DFT results

DFT-PBEsol run on VRu₃ in Pm3̄m finished: bulk elastic modulus = 306 GPa
DFT-r2SCAN run on LuSc₂F₉ in R3̄ finished: ε(0) = 22
DFT-PBEsol run on ScMoN₃ in Pmc2₁ finished: lowest zone-centre optic mode frequency (negative when imaginary) = 96.99 cm-1
DFT-PBEsol run on GaAl₄N₂As₃ in I4̄m2 finished: elastic modulus C44 = 63.22 GPa, Poisson's ratio from the Hill-averaged bulk and shear moduli = 0.301, Vickers hardness (empirical model) = 6.996 GPa, isotropic aggregate VP = 6.180 km/s, speed of sound (shear waves, polycrystal) = 3.297 km/s, elastic-constant Debye temperature TD = 428.4 K
AM05 run on half-Heusler TiIrSb in F4̄3m finished: electron band mass = 0.63 m0
DFT-PBEsol run on ordered AgI₀.₂₅Cl₀.₇₅ in Pm3̄m finished: mass density = 6.258 g/cm^3, ⟨dNN⟩ = 2.804 Å, lattice parameter along the a axis = 5.608 Å, average distance between Cl and its 6 nearest neighbours = 2.804 Å, average distance between I and its 6 nearest neighbours = 2.804 Å
DFT-PBEsol run on Hf2RuN in Immm finished: enthalpy of formation = -0.7 eV/atom
PET-OMat-S (machine-learned potential) run on InBiO₄ in C2/c finished: volume = 13 Å³/atom
SCAN+rVV10 run on orthorhombic chromium monoboride, sheared by +3.6% between the [100] and [010] axes finished: D(E) averaged from about 0.2 eV below to about 0.2 eV above EF = 0.594 states/eV per atom, mean Fermi velocity ⟨vF⟩ = 3.642 10⁵ m/s, energy relative to the unstrained structure = 7.712 meV atom⁻¹, stress in shear = 8.378 GPa
SCAN run on Si₃GeS₄Se₄ in Imm2 (remark: doubtful: it includes the strain energy of another functional's geometry) finished: enthalpy of formation = -0.5 eV/atom
DFT-PBEsol run on PtSi₂ in Fm3̄m (remark: doubtful) finished: mean Fermi velocity ⟨vF⟩ = 6.771 10⁵ m/s
DFT-r2SCAN run on Na3In2GaO6 in C2/m, on the lattice of Ag3In2GaO6 (remark: without LO-TO splitting) finished: highest-frequency Γ mode without LO–TO splitting = 599 cm-1
PET-MAD-S 1.6+D3(BJ) (machine-learned potential) run on InGaTe3 in Cmc21, +4.5% uniaxial strain along [100], other dimensions held finished: energy relative to the unstrained structure = 12.54 meV atom⁻¹, applied uniaxial stress (σ > 0 for tension) = 2.628 GPa
DFT-PBEsol run on Sc2ZrZn in P4mm finished: ρ(300 K) = 97 μΩ-cm
DFT (LDA) run on C15 TiCo2 in Fd-3m, +3% biaxial strain in the (110) plane (remark: without LO-TO splitting) finished: highest-frequency Γ mode without LO–TO splitting = 386 cm-1
WC run on Mg₅AsP₇ in Cm (remark: doubtful: it includes the strain energy of another functional's geometry) finished: enthalpy of formation = -0.4 eV/atom
rVV10 run on iodyl fluoride in Cc, biaxially strained by +1% in the (010) plane finished: longest O–neighbour distance in the first coordination sphere = 1.893 Å, out-of-plane strain normal to (010) = -0.807 %
DFT-r2SCAN run on lithium peroxide in P6̄m2 (remark: without LO-TO splitting) finished: highest-frequency Γ mode without LO–TO splitting = 841 cm-1 [measured: LiO (P63/mmc): highest zone-centre phonon = 790 cm⁻¹ (powder, Raman)]
PET-OMAD-S (machine-learned potential) run on ordered GeS₀.₇₅Te₀.₂₅ in C2/m (remark: without LO-TO splitting) finished: highest-frequency Γ mode without LO–TO splitting = 205 cm-1
DFT-r2SCAN run on Pb₄SSe₂Te in P2/m, biaxially strained by -0.8% in the (001) plane finished: lattice parameter along the a axis = 7.560 Å, length of lattice vector b = 4.366 Å, unit-cell parameter c = 7.674 Å, mass density = 7.958 g/cm^3, ⟨dNN⟩ = 3.072 Å, shortest S–X distance (X in the first shell) = 3.064 Å
DFT (LDA) run on AuAl in Pm3̄m, using the PdAl cell parameters finished: D(E) averaged from about 0.2 eV below to about 0.2 eV above EF = 0.279 states/eV per atom, mean Fermi velocity ⟨vF⟩ = 10.82 10⁵ m/s
DFT-PBEsol run on ordered Hf₀.₅Ti₁.₅Ga in P3̄m1 finished: bulk elastic modulus = 129 GPa
DFT-PBEsol run on LaRuCoB₂ in I4̄m2 finished: elastic modulus C33 = 178.9 GPa, elastic modulus C44 = 42.64 GPa, free-carrier plasma energy averaged over all directions = 2.894 eV, free-carrier plasma energy in the ab plane = 2.935 eV, Drude ħω_p (c-axis component) = 2.812 eV, ρ0λ averaged over transport directions = 25.66 10⁻¹⁶ Ω m²
DFT-HSE06 run on 2H-tantalum ditelluride (remark: doubtful: it includes the strain energy of another functional's geometry) finished: enthalpy of formation = -0.4 eV/atom
optB88-vdW run on CsLi₂AsBr₆ in R3̄ finished: enthalpy of formation = -1.6 eV/atom
CHGNet 0.3.0 (machine-learned potential) run on antiperovskite Ni₃ZnC, biaxially strained by +1.6% in the (001) plane (remark: without LO-TO splitting) finished: highest-frequency Γ mode without LO–TO splitting = 382 cm-1
r2SCAN+D3(BJ) run on BeCdSeTe in Pmm2 finished: volume = 25 Å³/atom
DFT-r2SCAN run on TiMoPd in P4/nmm finished: enthalpy of formation = -0.4 eV/atom
DFT-r2SCAN run on Zn2SeTe in R3m finished: mass density = 5.470 g/cm^3, ⟨dNN⟩ = 2.504 Å, lattice parameter along the a axis = 4.169 Å, unit-cell parameter c = 20.41 Å, smallest separation between any zinc atom and another atom = 2.450 Å
DFT-r2SCAN run on K₃LuBr₆ in R3 (remark: doubtful) finished: hole effective mass (harmonic mean over directions) = 1.512 m0
DFT-PBEsol run on InGaAlAs₃ in Cc, using the InGaAlP₃ cell parameters (remark: doubtful) finished: ε(0) = 13
TPSS run on AlB₂P₃ in P3m1 finished: calculated min. direct gap = 1.619 eV